| Formula | Symmetry | System | Method | Remark | Result | experiment |
|---|---|---|---|---|---|---|
| CaCd$_{3}$Al | I4mm | 2 GPa | PBEsol | - | lowest Γ-point phonon frequency excluding acoustic modes (imaginary reported as negative) 76.80 cm⁻¹ | - |
| CuGa3As2Te2 | P-4m2 | +1% biaxial strain in the (110) plane | HISS | - | average volume per atom 25.0 Å3/atom | - |
| CaY$_{2}$O$_{4}$ | Fd$\bar{3}$m | - | r2SCAN+D3(BJ) | - | direction-averaged optical dielectric constant 3.479; static refractive index n(0) averaged over directions 1.865; birefringence (n$_{e}$ − n$_{o}$) 0.000 | - |
| AuAlSeS | Pma2 | - | rVV10 | - | average electron effective mass 0.42 m0 | - |
| TiIrSi | Pnma | - | PBEsol | - | average volume per atom 14.3 Å3/atom | - |
| GaAlIn2SbAs3 | Pmm2 | - | r2SCAN | doubtful | directionally averaged hole effective mass (harmonic mean) 0.104 m0 | - |
| TaMo3Au2 | Amm2 | - | PET-OMat-S (machine-learned potential) | doubtful: the cell and its end members may not have kept one structure | mixing enthalpy with respect to Fmmm Ta$_{2}$Au and Fmmm Mo$_{2}$Au -37.45 meV atom⁻¹ | - |
| Mn2CoIn | P4mm | - | LDA | - | near-Fermi-level density of states (DOS, window half-width ≈ 0.2 eV) 0.946 states/eV per atom; Fermi velocity averaged over the Fermi surface 2.014 10⁵ m/s; degree of spin polarisation around E$_{F}$ 18.03 %; largest single-site spin moment (m$_{max}$) 3.223 μ_B | - |
| K<sub>2</sub>RbGd<sub>3</sub>S<sub>6</sub> | No. 12 | - | r2SCAN | - | bulk elastic modulus 45 GPa | - |
| V$_{2}$Ru | P$\bar{3}$m1 | - | PET-OMat-S (machine-learned potential) | - | Hill shear modulus 99.53 GPa; Hill Young's modulus E$_{H}$ 260.4 GPa; C$_{11}$ 347.7 GPa; C$_{12}$ 156.7 GPa; C$_{13}$ 172.0 GPa; C$_{33}$ 338.8 GPa | - |
| NbRu5 | P-62m | - | PET-OMAD-S (machine-learned potential) | - | lowest Γ-point phonon frequency excluding acoustic modes (imaginary reported as negative) 162.1 cm⁻¹ | - |
| BaHBrCl | Pm | - | PET-OMat-S (machine-learned potential) | - | ΔH$_{f}$ -1.91 eV atom⁻¹ | - |
| SrAg2Au2 | I4/mmm | - | PBEsol | - | electron-phonon resistivity at 300 K 12.6 micro-ohm cm | - |
| Sr$_{2}$CuAgF$_{8}$ | Fmmm | - | PBEsol | doubtful | directionally averaged hole effective mass (harmonic mean) 2.337 m0 | - |
| Mg$_{2}$Cd$_{3}$HgS$_{6}$ | P3m1 | - | PBEsol | - | average electron effective mass 0.13 m0 | - |
| Ga$_{4}$PAs$_{2}$Sb | P$\bar{4}$2m | - | LDA | without LO-TO splitting | top zone-centre optical mode 340 cm⁻¹ | - |
| WInO$_{4}$ | Cmmm | (001)-plane biaxial strain: +3%, cell clamped out of plane | LDA | - | near-Fermi-level density of states (DOS, window half-width ≈ 0.2 eV) 0.228 states/eV per atom; strain energy E$_{s}$ 28.20 meV atom⁻¹; average in-plane stress (σ$_{xx}$ + σ$_{yy}$)/2 (tensile > 0) 12.23 GPa | - |
| Y$_{3}$Cd$_{2}$Ag | P4/mmm | - | r2SCAN+D3(BJ)+SOC | - | near-Fermi-level density of states (DOS, window half-width ≈ 0.2 eV) 0.733 states/eV per atom | - |
| LaZnCd | P6$_{3}$/mmc | - | LDA | - | near-Fermi-level density of states (DOS, window half-width ≈ 0.4 eV) 0.755 states/eV per atom; Hill shear modulus 26.50 GPa; Hill Young's modulus E$_{H}$ 69.20 GPa; maximum phonon frequency at Γ (simulation cell) 160.9 cm⁻¹; Poisson's ratio from the Hill-averaged bulk and shear moduli 0.305; isotropic aggregate V$_{P}$ 3.536 km s⁻¹ | - |
| Cd5Se3Te2 | Imm2 | - | r2SCAN | - | calculated E$_{g}$^dir 0.918 eV | CdSe0.6Te0.4 (hexagonal, P63mc): band gap = 1.55 eV (film, optical absorption) |
| PbCd4Se5 | Imm2 | +1.8% shear strain between [100] and [010] | DD-RSH-CAM+SOC | - | calculated E$_{g}$ 2.13 eV | - |
| W$_{2}$N | Pmmn | - | SevenNet-0 (machine-learned potential) | - | maximum phonon frequency at Γ (simulation cell) 595.3 cm⁻¹ | - |
| Ca2Au2PSb | P3m1 | at 2 GPa | PBEsol | without LO-TO splitting | top zone-centre optical mode 224 cm⁻¹ | - |
| 10H-ZnS | - | -1.5% equibiaxial strain in (11$\bar{2}$0) | Stillinger-Weber (force field) | - | average volume per atom 19.5 Å3/atom | unstrained ZnS (10-layer polytype, P63mc): volume = 19.76 Å³/atom (diffraction) |
| NiPt$_{2}$Te$_{6}$ | R$\bar{3}$ | - | LDA | - | average volume per atom 23.1 Å3/atom | - |
| HfPdAgSn | F$\bar{4}$3m | - | r2SCAN | - | ΔH$_{f}$ -0.32 eV atom⁻¹ | - |
| CaBi$_{2}$ZrO$_{6}$ | R3 | 6 GPa | r2SCAN0 | - | calculated E$_{g}$^dir 5.359 eV | - |
| Ba$_{2}$CaSeO$_{6}$ | Fm$\bar{3}$m | - | r2SCAN | - | average volume per atom 13.8 Å3/atom | - |
| ZnGa$_{4}$As$_{4}$S | R3m | - | PBEsol | - | C$_{13}$ 34.11 GPa; C$_{33}$ 141.5 GPa; C$_{44}$ 35.98 GPa; Poisson's ratio from the Hill-averaged bulk and shear moduli 0.253; isotropic aggregate V$_{P}$ 4.958 km s⁻¹; aggregate shear-wave velocity V$_{S}$ 2.851 km s⁻¹ | - |
| beta-TaNO | P21/c | - | HSE06 | - | calculated E$_{g}$ 3.10 eV | band gap = 2.4 eV (powder, metal-loaded photocatalyst) |
| Cu | Fm$\bar{3}$m | uniaxial strain ε = +2% along [001] | MS0 | - | average volume per atom 11.2 Å3/atom | unstrained Cu (Fm-3m): volume = 11.49 Å³/atom (180 K, diffraction) |
| ordered ZnSe$_{0.25}$S$_{0.75}$ | P$\bar{4}$3m | - | PBEsol | - | ΔH$_{f}$ -0.77 eV atom⁻¹ | - |